Simulation summary

K4RhO5 [I4] by r²SCAN → net magnetic moment μ 0.00 Bohr magnetons per atom
LaMoO4 [I4_1/a] by r²SCAN (remark: the magnetic order is undecided) → net magnetic moment μ 0.17 Bohr magnetons per atom
Na2LiIn2Bi3 [Cmcm] by r²SCAN+rVV10 → V/N 30.0 Å3/atom
BaAc2O4 [P63/mmc] by r²SCAN → enthalpy of formation -3.33 eV/atom
KIr2SbAs [P4/nmm] by r²SCAN → mass per unit volume 8.74 g/cc, formation energy ΔEcp relative to the most competing phases 7 meV atom⁻¹, cohesive energy per atom 4.55 eV/atom, density of states at the Fermi level 0.29 per eV per atom
NaSiBO4 [P6_3] by r²SCAN → electronic part of the relative permittivity at the r²SCAN level 2.54
TcOF2 [Cmc2_1] by r²SCAN+rVV10 → mass per unit volume 5.23 g/cc, formation energy ΔEcp relative to the most competing phases 51 meV atom⁻¹, cohesive energy per atom 4.90 eV/atom
cubic CaMn7O12, double counting: following, kelvin: 600 by PBEsol+DMFT at 600 K, paramagnetic → PM-state E_gap (DMFT) 0.0 eV, largest long-lived local moment along one axis in paramagnetic DMFT 4.0 Bohr magnetons, largest unscreened (instantaneous) local moment along one axis within DMFT 4.03 Bohr magnetons
KScTi2O6 [Pmc2_1] by r²SCAN+U → theoretical band-gap energy 3.18 eV
CaNi2Si [Pmma], double counting: fixed, kelvin: 600 by PBEsol+DMFT at 600 K with a fixed double counting → minimum of the magnetic-ion character at the VBM and at the CBM (DMFT, 0 if gapless or if the gap is set by a wide band) 0.0 %
GdPd [Cmcm] by r²SCAN → shear modulus μ 23 GPa, elastic modulus 63 GPa
Fe2OF4 [I-42m] by a study of an altermagnet's splitting in HSE06 (with r²SCAN+U's k-mesh correction) → average altermagnetic splitting ⟨ΔE⟩ from HSE06 0.054 eV
CsPO3 [P21/c] by r²SCAN → enthalpy of formation -2.45 eV/atom [expt.: formation enthalpy -1241 kJ/mol (298.15 K, National Bureau of Standards evaluation)]
LuAuO2 [R-3m] by r²SCAN → V/N 15.6 Å3/atom
CsRbLu2O4 [P2/c] by HSE → enthalpy of formation -2.69 eV/atom
NaBaAs [P4/nmm] by r²SCAN+rVV10 → mass per unit volume 4.37 g/cc, formation energy ΔEcp relative to the most competing phases 23 meV atom⁻¹, cohesive energy per atom 3.20 eV/atom